compound & space group & case & measured & method & remark & result \\
\hline
Ga$_{2}$S$_{2}$Te & I4$_{1}$md & - & - & PET-MAD-S 1.6 (machine-learned potential) & - & bulk modulus 32 GPa \\
BaLaCuO$_{4}$ & I4mm & $\mathrm{Zn_{Cu}}$ defect, substitution level 1/5 & - & AM05 & doubtful: the average over energy may be far from the value at the Fermi level itself, and can even change the other way & density of states within about 0.4 eV of the Fermi level 0.297 states/eV per atom \\
NaBeP & P6$_{3}$/mmc & neutral $\mathrm{V_{P}}$ defect, 54-atom simulation cell & - & r²SCAN & - & mean outward shift of the defect site's first shell of neighbours -0.001 Å; largest shift of a host atom 0.031 Å \\
BaIr2BAs & I4mm & - & - & r²SCAN & - & density of states within about 0.4 eV of the Fermi level 0.311 states/eV per atom \\
Ag$_{2}$SnS$_{2}$Te (100) & Cmc2$_{1}$ & 18.4 Å thin film & - & LDA & - & electron affinity 4.77 eV \\
NbNi$_{2}$Al$_{3}$ & P4/mmm & - & - & TM & doubtful: it includes the strain energy of another functional's geometry & formation energy -0.55 eV per atom \\
Sc$_{5}$In$_{2}$GaN$_{8}$ & Cm & neutral $\mathrm{In_{Sc}}$ defect (site 3 of 5), 32-atom cell, μ$_{i}$ = μ$_{i}$(pure element) & - & HSE06 & doubtful: it includes the strain energy of another functional's geometry & formation energy 4.87 eV \\
Hg3S2Te & Cc & - & - & PET-OMAD-S (machine-learned potential) & without LO-TO splitting & highest zone-center phonon 265 cm⁻¹ \\
CoPtNi$_{6}$ & P4/mmm & neutral $\mathrm{V_{Pt}}$ defect, 32-atom simulation cell & - & SOGGA & - & density of states within about 0.4 eV of the Fermi level 1.406 states/eV per atom; spin polarisation near the Fermi level -63.62 %; net spin moment of the cell 23.82 μB; largest spin moment on one atom 1.852 μB \\
La$_{2}$Ni$_{3}$Pd$_{2}$Au$_{2}$ & Fmm2 & - & - & r²SCAN & - & formation energy -0.53 eV per atom \\
palmierite-type Ba$_{3}$Nb$_{2}$O$_{8}$ & - & - & - & WC & - & calculated widest gap near the Fermi level 4.470 eV; calculated gap between filled and empty levels 4.470 eV \\
TaCoNi (100) & I4mm & 6.2 Å thin film & - & PBEsol & - & magnetic moment 0.13 μB per atom \\
Ir$_{8}$Pd & I4/mmm & - & - & PET-MAD-S 1.6 (machine-learned potential) & without LO-TO splitting & highest zone-center phonon 192 cm⁻¹ \\
MgPd$_{6}$Ga$_{8}$ & - & (10$\bar{1}$1)-oriented film, around 12 Å in thickness, indices relative to the ordered structure's axes, outermost Ga exchanged for In & - & HSE06 & - & calculated band gap 0.00 eV \\
YbBr2 & Pnnm & (010) surface, 13.5 Å film & - & TASK & 4f levels left out & electron affinity 1.10 eV \\
Ag$_{2}$MnCr$_{2}$S$_{6}$ (110) & C2/m & 10.1 Å thin film & - & LDA+U & - & electron affinity 5.40 eV \\
Co$_{4}$PtNi$_{2}$ & R3m & - & - & MACE-MPA-0 (machine-learned potential) & - & formation energy 0.05 eV per atom \\
Pt2S2SeTe & Cm & - & - & rVV10 & doubtful: the average over energy may be far from the value at the Fermi level itself, and can even change the other way & density of states within about 0.4 eV of the Fermi level 0.271 states/eV per atom \\
Ru$_{7}$Ir$_{5}$ & P3m1 & $\mathrm{Pd_{Ru}}$ defect (site 3 of 7), dopant: Pd, 14.3% & - & PBEsol & - & density of states within about 0.4 eV of the Fermi level 0.945 states/eV per atom \\
Cu$_{2}$CdSiS$_{4}$ & I$\bar{4}$2m & - & Cu2CdSiS4 (Pmn21): volume = 19.24 Å³/atom (diffraction) & HSE06 & - & volume 19.4 Å³ per atom \\
La2Ir2Ni & Immm & (100) surface, 8.5 Å film & - & MS0 & - & density of states within about 0.2 eV of the Fermi level 0.861 states/eV per atom \\
PtAgCu3 & I4mm & neutral H interstitial, 25-atom cell, from the pure elements & - & r²SCAN & - & formation energy 0.22 eV \\
Zr$_{2}$Pd$_{2}$Ag$_{2}$InAl & P$\bar{4}$m2 & $\mathrm{Pb_{In}}$ defect, substitution level 1/4 & - & PBEsol & - & density of states within about 0.4 eV of the Fermi level 0.383 states/eV per atom \\
HfTiNi2 & - & (11-20) film, about 8 Å thick (on the ordered crystal's own axes), with Pd for the outermost Ni & - & PBEsol & - & work function 4.21 eV \\